DFT results

When triclinic RbScGeBr₃Cl₃ (space group P1) is calculated with PET-MAD-S 1.6 (machine-learned potential), the E_f is -1.8 eV atom⁻¹.
When hexagonal LaGa₂ (space group P6/mmm) is calculated with r2SCAN, the E_f is -0.8 eV atom⁻¹. When LaGa2 (P6/mmm) is measured, the formation enthalpy is -207 kJ/mol (298.15 K, liquid gallium solution calorimetry).
When orthorhombic magnesium metasilicate (space group Pmma) is calculated with PBEsol+D3(BJ) (remark: doubtful: it includes the strain energy of another functional's geometry), the E_f is -2.8 eV atom⁻¹. When MgSiO3 (I) is measured, the formation enthalpy is -1548.9 kJ/mol (298.15 K, HF solution calorimetry).
When tetragonal In₂AsBi (space group I4̄2d) is calculated with PBEsol, the E_f is -0.1 eV atom⁻¹.
We ran rev-vdW-DF2 on tetragonal CdIn₂SnAs₄ (space group I4̄2m) and found that its E_f is -0.1 eV atom⁻¹.
We ran PET-OMat-S (machine-learned potential) on CdHgSeTe (space group P3m1) and found that its E_f is -0.3 eV atom⁻¹.
We ran r2SCAN on tetragonal Cu₅InTe (space group P4/mmm) and found that its E_f is 0.1 eV atom⁻¹.
We ran r2SCAN on BaYZn3Ag (space group Cc) and found that its E_f is -0.2 eV atom⁻¹.
We ran r2SCAN on MgHg3S2SeTe (space group Cm) and found that its E_f is -0.5 eV atom⁻¹.
When TiAgAl (space group P63/mmc) is calculated with TPSS, the E_f is -0.2 eV atom⁻¹.
We ran MS1 on Ba3SrLi3AgAs4 (space group Cm) (remark: doubtful: it includes the strain energy of another functional's geometry) and found that its E_f is -1.0 eV atom⁻¹.
When trigonal SrGe₂S₃ (space group P3̄m1) is calculated with PET-OMat-S (machine-learned potential), the E_f is -0.8 eV atom⁻¹.
We ran PBEsol on tetragonal Cu₂FeI₄ (space group I4̄2m) and found that its E_f is -0.3 eV atom⁻¹.
When Ga2Se2Te (space group R-3m) is calculated with rVV10, the E_f is -0.3 eV atom⁻¹.
When hexagonal YHBrI (space group P6₃mc) is calculated with rev-vdW-DF2, the E_f is -1.7 eV atom⁻¹.
We ran RPA@r2SCAN on Na2MgZnAs2 (space group P-4m2) (remark: doubtful: it includes the strain energy of another functional's geometry) and found that its E_f is -0.5 eV atom⁻¹.
We ran MACE-MPA-0 (machine-learned potential) on tetragonal Sc₃Li₂Zn (space group P4/mmm) and found that its E_f is 0.0 eV atom⁻¹.
We ran PBEsol on tetragonal TaMo₃ (space group P4/mmm) and found that its E_f is -0.1 eV atom⁻¹.
When triclinic Au₂InGaTe₄ (space group P1) is calculated with rVV10, the E_f is -0.1 eV atom⁻¹.
When tetragonal Sc₈SiC₅ (space group I4̄) is calculated with PET-OMat-S (machine-learned potential), the E_f is -0.5 eV atom⁻¹.
When tetragonal YZrInAl (space group P4mm) is calculated with LDA, the E_f is -0.4 eV atom⁻¹.
When tetragonal AgCuAl₄ (space group P4/mcc) is calculated with HSE06, the E_f is 0.0 eV atom⁻¹.
We ran r2SCAN+D3(BJ) on triclinic TiTeSe₂S₂ (space group P1̄) and found that its E_f is -0.7 eV atom⁻¹.
When monoclinic ZnSiAsSb (space group Cc) is calculated with PET-MAD-S 1.6 (machine-learned potential), the E_f is -0.1 eV atom⁻¹.